Simulation summary

DFT (PBE) predicts that ZrHfSrBaO6 (space group F-43m) has a CBM effective mass of 0.50 m_0.
DFT (r2SCAN) gives NbTiSiGe (space group Pmm2) (biaxial ε∥ = +1%, (001) plane) a cell length a of 3.621 angstrom, a length of lattice vector b of 7.657 angstrom, a unit-cell parameter c of 4.618 angstrom, a density of 6.264 g/cm³, an average nearest-neighbor distance of 2.623 angstrom and a shortest Nb–neighbor distance in the first coordination shell of 2.587 angstrom.
DFT (PBE) predicts that Al3Mo (space group I4/mmm) (uniaxially strained by +0.8% along [110]) has an electronic density of states near the Fermi level (within about 0.2 eV) of 0.802 states/eV per atom, an average band velocity magnitude at EF of 2.914 10⁵ m/s, an E_strained − E_unstrained of 0.846 meV atom⁻¹ and a uniaxial tensile stress (negative in compression) of 2.109 GPa.
DFT (PBEsol) gives MoW3Si8 (space group P2/m) (biaxial ε∥ = -2.4%, (010) plane) a calculated band gap of 0.00 eV.
DFT (r2SCAN) gives Al7CuRu8 (space group I4/mmm) (+1.5% biaxial strain parallel to (001), zero out-of-plane strain) an electronic density of states near the Fermi level (within about 0.4 eV) of 0.829 states/eV per atom and a mean in-plane stress (negative in compression) of 7.028 GPa.
DFT (PBEsol) gives AgCuS (space group Cmcm) (+1.2% uniaxial strain along [100]) an E_strained − E_unstrained of 0.516 meV atom⁻¹ and a uniaxial tensile stress (negative in compression) of 0.838 GPa.
DFT-LDA gives an isolated sheet of Ge2PBr (biaxially strained in plane by +2%) (remark: without LO-TO splitting) a highest-frequency Γ mode without LO–TO splitting of 375 1/cm.
When InAs (F-43m) is measured, the volume is 27.79 Å³/atom (diffraction). GFN1-xTB (tight binding) predicts that zinc-blende InAs (space group F-43m) has a cell volume per atom of 28.2 A^3/atom.
DFT (PBEsol) gives ZnSiN2 (space group R3m) a CBM effective mass of 0.22 m_0.
DFT-LDA predicts that Ta2LiKO6 (space group C2) (biaxial ε∥ = +2%, (010) plane) has a CBM effective mass of 1.84 m_0.
DFT (PBEsol) gives an isolated sheet of MoWSe4 (uniaxial ε = +1.6% along the shortest lattice translation) (remark: without LO-TO splitting) a highest-frequency Γ mode without LO–TO splitting of 341 1/cm.
DFT (PBEsol) predicts that AgAu2Sn (space group Pmm2) (+2.4% uniaxial strain along [010]) (remark: doubtful: the k-mesh, or the interpolation on it, may be too coarse) has an E_strained − E_unstrained of 1.965 meV atom⁻¹ and a uniaxial tensile stress (negative in compression) of 0.916 GPa.